At the r²SCAN+rVV10 level, LaAcAg2As4 (Cmm2) shows a mean atomic volume of 23 A^3/atom.
At the r²SCAN+rVV10 level, As2Cu2Li (C2/m, #12) (NSP calculation) shows a mean atomic volume of 16 A^3/atom.
At the DFT (PBE) level, CaLiPb (P-6m2, #187) shows a mean atomic volume of 26 A^3/atom. When it is measured, the volume is 25.73 Å³/atom (293 K, diffraction).
According to r²SCAN+U, I6MnTh (R3, #146) has a mean atomic volume of 44 A^3/atom.